{"compound": "MgZnSnGeN4", "space_group": "P1, no. 1", "method": "PET-OMat-S (machine-learned potential)", "shear modulus (Hill average) [GPa]": 74.11, "Young's modulus (Hill average) [GPa]": 187.7, "highest zone-centre vibration of the computed cell [cm⁻¹]": 687.0, "energy of mixing from Zn2SnGeN4 and Mg2SnGeN4 in the Pc structure [meV/atom]": -0.657, "Poisson's ratio (Hill average)": 0.267, "longitudinal speed of sound in a polycrystal [km/s]": 6.583}
{"compound": "BaSrTiSnO6", "space_group": "I-4, no. 82", "method": "SCAN", "calculated band gap [eV]": 3.6}
{"compound": "Li (lithium)", "space_group": "Im-3m, no. 229", "system": "neutral lattice vacancy (V_Li), 54-atom cell, from the pure elements", "method": "PBE", "formation energy [eV]": 0.6, "experiment": "Li (bcc, Im-3m): vacancy formation energy 0.48 eV"}
{"compound": "ZrTi7N4", "space_group": "Amm2", "system": "(010) surface, 10.5 Å film", "method": "PBE", "mean distance to the nearest neighbour [Å]": 2.058, "distance between the film's outermost nuclei [Å]": 9.557, "shortest distance between two atoms [Å]": 1.992}
{"compound": "Si2N2O (disilicon dinitride oxide)", "space_group": "Cmc21, no. 36", "system": "(110) face, 9.4 Å film", "method": "PBE+D3(BJ)", "ionization energy [eV]": 6.7}
{"compound": "ZrNbC2(11-20)", "space_group": "R-3m, no. 166", "system": "6.4 Å film", "method": "PBEsol", "work function [eV]": 3.6}
{"compound": "ordered Hf0.75Zr0.25Al3", "space_group": "Amm2, no. 38", "method": "PBEsol", "remark": "doubtful: it relaxed to a cell whose proportions differ from the given one's by over 8%", "formation energy [eV/atom]": -0.4}
{"compound": "NaAlGe", "space_group": "P4/nmm, no. 129", "method": "PBE", "volume [Å³/atom]": 22, "experiment": "volume 21.46 Å³/atom (diffraction)"}
{"compound": "ordered GaTe0.5Se0.5", "space_group": "P3m1, no. 156", "system": "atomically thin sheet, 3 layers", "method": "HSE06@PBE", "remark": "doubtful", "electron affinity [eV]": 4.1}
{"compound": "Al2NP", "space_group": "R3m, no. 160", "method": "PBE+D3(BJ)", "shear modulus (Hill average) [GPa]": 52.97, "Young's modulus (Hill average) [GPa]": 138.2, "elastic constant C11 [GPa]": 187.3, "elastic constant C12 [GPa]": 82.13, "elastic constant C13 [GPa]": 60.83}
{"compound": "ordered Ba0.75Sr0.25S", "space_group": "Pm-3m, no. 221", "system": "neutral Sr vacancy (V_Sr), 32-atom cell", "method": "PBEsol", "remark": "doubtful: the moment doesn't fit the electron count, so bands are partly filled on this k-mesh", "net spin moment of the cell [μB]": 1.24, "largest spin moment on one atom [μB]": 0.080}
{"compound": "1T-platinum diselenide", "space_group": "P-3m1, no. 164", "method": "vdW-DF-cx", "calculated band gap [eV]": 0.0, "experiment": "PtSe2 (1T, P-3m1): band gap 0.62 eV (film, bilayer, scanning tunneling spectroscopy)"}
{"compound": "SnGeSiN4", "space_group": "Pm", "method": "PBEsol", "lattice constant a [Å]": 7.947, "lattice constant b [Å]": 3.124, "lattice constant c [Å]": 8.101}
{"compound": "CdZn5S5Se", "space_group": "P3m1, no. 156", "system": "neutral S vacancy (V_S) (site 5 of 5), 36-atom cell", "method": "PBE", "mean outward shift of the defect site's first shell of neighbours [Å]": -0.277, "largest shift of a host atom [Å]": 0.514}
{"compound": "Cu3PtAl12", "space_group": "Im-3m, no. 229", "method": "PET-OMat-S (machine-learned potential)", "shear modulus (Hill average) [GPa]": 20.40, "Young's modulus (Hill average) [GPa]": 57.51, "highest zone-centre vibration of the computed cell [cm⁻¹]": 336.6, "energy of mixing from CuAl3 and PtAl3 in the Pm-3m structure [meV/atom]": 5.561, "Poisson's ratio (Hill average)": 0.410, "longitudinal speed of sound in a polycrystal [km/s]": 5.218}
{"compound": "ordered Si0.5Ge2.5N4", "space_group": "I-4, no. 82", "system": "neutral O at an interstitial site (O_i), 28-atom cell, from the pure elements", "method": "MACE-MPA-0 (machine-learned potential)", "formation energy [eV]": 1.2}
{"compound": "Nb3WC4", "space_group": "Pm-3m", "system": "neutral W-on-Nb antisite, 32-atom cell", "method": "LDA", "density of states within about 0.4 eV of the Fermi level [states/eV per atom]": 0.409}
{"compound": "WCoCuAl(110)", "space_group": "P4mm, no. 99", "system": "5.9 Å film", "method": "PBEsol", "mean distance to the nearest neighbour [Å]": 2.424, "distance between the film's outermost nuclei [Å]": 4.340, "shortest distance between two atoms [Å]": 2.311}
{"compound": "BiCu(11-20)", "space_group": "P63/mmc, no. 194", "system": "8.8 Å film", "method": "MACE-MPA-0 (machine-learned potential)", "surface energy [J/m2]": 0.5}
{"compound": "MnCo(11-20)", "space_group": "P-6m2, no. 187", "system": "6.1 Å film", "method": "PET-OMat-S (machine-learned potential)", "surface energy [J/m2]": 2.8}
{"compound": "HfSSe", "space_group": "P3m1, no. 156", "system": "atomically thin sheet, 4 layers", "method": "PBE+D3(BJ)", "mean distance to the nearest neighbour [Å]": 2.580, "height between the outermost atoms [Å]": 20.82, "mean spacing of the layers [Å]": 5.928}
{"compound": "FeSb (iron monoantimonide)", "space_group": "P63/mmc, no. 194", "system": "(11-20) face, 6.0 Å film", "method": "PBEsol", "work function [eV]": 4.4}
{"compound": "2H-tantalum disulfide", "space_group": "P63/mmc, no. 194", "system": "substitutional Se on the S site (Se_S), 1 in 16", "method": "PBE+D3(BJ)", "substitution energy [eV]": 0.5}
{"compound": "ZrSSe", "space_group": "P3m1, no. 156", "method": "LDA", "volume [Å³/atom]": 22}